First-principles data

## Ti2AgAl3 (space group P3m1)
PET-OMat-S (machine-learned potential) results
remark: without LO-TO splitting
highest Γ-point phonon frequency: 296 1/cm

## Cd3MgS2Te2 (space group P3m1), at 6 GPa
DFT (PBEsol) results
remark: without LO-TO splitting
highest Γ-point phonon frequency: 411 1/cm

## In2Al2PAs3 (space group R3m), sheared by +2.25% between the [1-100] and [11-20] axes
r2SCAN meta-GGA results
remark: without LO-TO splitting
highest Γ-point phonon frequency: 373 1/cm

## Be2Cd2Se3S (space group Cm)
r²SCAN+D3(BJ) results
remark: without LO-TO splitting
highest Γ-point phonon frequency: 514 1/cm

## ordered Mg0.75Hg0.25Te (space group P-43m), under uniaxial strain of +1.5% in the [001] direction
AM05 results
remark: without LO-TO splitting
highest Γ-point phonon frequency: 277 1/cm

## LaAgZn2 (space group R3m)
MACE-MPA-0 (machine-learned potential) results
remark: without LO-TO splitting
highest Γ-point phonon frequency: 148 1/cm

## KNa3Te2 (space group P-4m2)
PET-OMat-S (machine-learned potential) results
remark: without LO-TO splitting
highest Γ-point phonon frequency: 177 1/cm

## TlAgSe (space group P4/nmm)
r2SCAN meta-GGA results
remark: without LO-TO splitting
highest Γ-point phonon frequency: 143 1/cm

## CsNaMg2P2 (space group P4mm)
PET-MAD-S 1.6+D3(BJ) (machine-learned potential) results
remark: without LO-TO splitting
highest Γ-point phonon frequency: 355 1/cm

## B33 HfPt (space group Cmcm)
DFT (PBEsol) results
remark: without LO-TO splitting
highest Γ-point phonon frequency: 159 1/cm

## Sn2TiS3Se3 (space group P3m1)
rVV10 results
remark: without LO-TO splitting
highest Γ-point phonon frequency: 317 1/cm

## zinc oxide, sheared by +3% between the [1-100] and [11-20] axes
PET-OMat-S (machine-learned potential) results
remark: without LO-TO splitting
highest Γ-point phonon frequency: 513 1/cm
observed: ZnO (P63mc): highest zone-centre phonon 552 cm⁻¹ (the silent B1 mode, at 10 K, by inelastic neutron scattering, on a single crystal)